Computed values

crystal & symmetry & functional & remark & V/N [Å3/atom] & observed \\
\hline
In6AgZnAu4Y4Ca2 & Imm2, orthorhombic & PET-MAD-S 1.6 (machine-learned potential) & - & 22.9 & - \\
SnPd2Mn & Fm-3m, cubic & GGA-PBEsol & - & 15.8 & volume 16.25 Å³/atom (diffraction) \\
Au5Ag2Cu & I4/mmm & r²SCAN & - & 16.7 & - \\
VTi2C2 & C2/m, monoclinic & PET-OMAD-S (machine-learned potential) & - & 11.2 & - \\
Cs2LiAgTiTe4 & P2 & GGA-PBEsol & - & 35.0 & - \\
ZnTi2O & Cmcm, orthorhombic & MACE-MPA-0 (machine-learned potential) & - & 12.6 & - \\
Al3Cu2Sr4 & C2/m, monoclinic & GGA-PBEsol & - & 27.2 & - \\
CsAg2BrCl2 & Cmcm & r²SCAN & - & 31.9 & - \\
YbLaS3 & Cmcm, orthorhombic & GGA-PBEsol & doubtful: two programs disagree under PBEsol & 22.9 & volume 23.58 Å³/atom (diffraction) \\
Ga2AuBa & Cmcm, orthorhombic & PET-MAD-S 1.6 (machine-learned potential) & - & 24.9 & - \\
Bi3Na4Rb8As & Imm2, orthorhombic & MACE-MPA-0 (machine-learned potential) & - & 43.9 & - \\
Ti4Au4Al3Tl & P-43m & GGA-PBEsol & - & 19.0 & - \\
KNaMg2Bi2 & P4mm & GGA-PBEsol & - & 30.9 & - \\
SnZn2GeAs4 & I-4, tetragonal & LDA & - & 23.6 & - \\
ZnCaSbH & R3m, rhombohedral & GGA-PBEsol & - & 20.6 & - \\
hexagonal close-packed Ba & - & MS-PBEl & - & 68.4 & Ba (Im-3m): volume 62.50 Å³/atom (5 K, diffraction) \\
WMoHf2O10 & Pm, monoclinic & SCAN & - & 12.7 & - \\
Co2P2O7 & C2/m & HSE & - & 10.9 & volume 11.36 Å³/atom (298 K, diffraction) \\
Cs3Ag2Cl3Br2 & I4/mmm & HSE & - & 38.0 & - \\
Zr5C4N & Immm & PET-OMat-S (machine-learned potential) & - & 12.9 & - \\
RhCu3Co4Hf8 & I4/mmm, tetragonal & PET-OMat-S (machine-learned potential) & - & 16.4 & - \\
CeCs2Cl6 & P-3m1, trigonal & MACE-MPA-0+D3(BJ) (machine-learned potential) & - & 33.0 & volume 32.48 Å³/atom (diffraction) \\
CoB & Cmcm, orthorhombic & MACE-MPA-0 (machine-learned potential) & - & 7.9 & CoB (Pnma): volume 7.86 Å³/atom (diffraction) \\
Rb2TeBr4I2 & I4/m, tetragonal & r2SCAN+rVV10 & - & 37.0 & - \\